First-principles data

## Pb2CdSn2S5 in R-3m, No. 166
HISS results
theoretical lowest direct bandgap: 0.802 eV

## K2NaTa3O9 in P-3m1
DD-r2SCANH results
theoretical lowest direct bandgap: 4.508 eV

## InAl2N3 in I-4m2, -3% uniaxial strain along [110]
HSE06 results
theoretical lowest direct bandgap: 2.884 eV

## YAP (YAlO3), uniaxial strain ∥ [100]: -1.2%
LDA results
theoretical lowest direct bandgap: 5.520 eV

## CsKH2Br4 in I422, No. 97, with the lattice vectors of CsKH2Cl4
PBEsol results
theoretical lowest direct bandgap: 4.542 eV

## Sn2OF2 in C2/m, No. 12
M08-HX results
theoretical lowest direct bandgap: 5.571 eV

## GaN, under biaxial strain of -2% in the (10-10) plane
AM05 results
theoretical lowest direct bandgap: 2.107 eV
expt.: unstrained GaN (wurtzite, P63mc): band gap = 3.4 eV (optical)

## AlBP2 in P3m1, No. 156, uniaxial strain ∥ [1-100]: +1%
PBE0-1/3 results
theoretical lowest direct bandgap: 3.221 eV

## BeZn4SeTe4 in Imm2, No. 44, (001) in-plane biaxial strain of +1.5%, no out-of-plane cell relaxation
DD-r2SCANH+SOC results
theoretical lowest direct bandgap: 2.357 eV

## MgCdSe2 in P-4m2, No. 115, under biaxial strain of +1.5% in the (100) plane
LDA results
theoretical lowest direct bandgap: 1.161 eV

## Pd3MgO6 in Cmmm, No. 65
HISS results
theoretical lowest direct bandgap: 1.864 eV

## Al5AsSb4 in R3m, at 3 GPa
AM05 results
theoretical lowest direct bandgap: 0.533 eV

## LiAgB2S4 in I-4, No. 82
revTPSS results
theoretical lowest direct bandgap: 2.525 eV

## Sr2ZnTe2F2 in P-4m2, No. 115, under biaxial strain of +2.4% in the (100) plane
TM results
remark: doubtful: the cell may not be fully relaxed
theoretical lowest direct bandgap: 1.604 eV

## Rb2InBiI6 in R-3, No. 148, under biaxial strain of -3.6% in the (11-20) plane
HSE06 results
theoretical lowest direct bandgap: 0.993 eV

## CaIn2SnO6 in R3, No. 146, (10-10) in-plane biaxial strain of +1.5%, no out-of-plane cell relaxation
HISS results
theoretical lowest direct bandgap: 4.121 eV

## Ba2GaO3Cl in P4/nmm, on the lattice of Ba2ScO3Cl
PBEsol results
theoretical lowest direct bandgap: 1.858 eV

## Rb2AuAs in Cmcm, No. 63
LDA results
theoretical lowest direct bandgap: 0.874 eV

## YSc2In2N5 in I4/mmm, No. 139
LAK results
theoretical lowest direct bandgap: 1.206 eV

## MgZn2Te3 in C2221, No. 20
r²SCAN results
theoretical lowest direct bandgap: 2.094 eV

## Ca6HfSe2S6 in Fm-3m, No. 225
rev-vdW-DF2 results
theoretical lowest direct bandgap: 2.145 eV

## SrCa2SSe2 in Immm, No. 71, under biaxial strain of -3.6% in the (001) plane
DD-RSH-CAM+SOC results
theoretical lowest direct bandgap: 3.921 eV

## Cs2ThAu2Se4 in C2/m, No. 12
MGGAC results
theoretical lowest direct bandgap: 1.939 eV

## Pb3Hg2S3Te2 in R3m, No. 160
BEEF-vdW results
theoretical lowest direct bandgap: 0.629 eV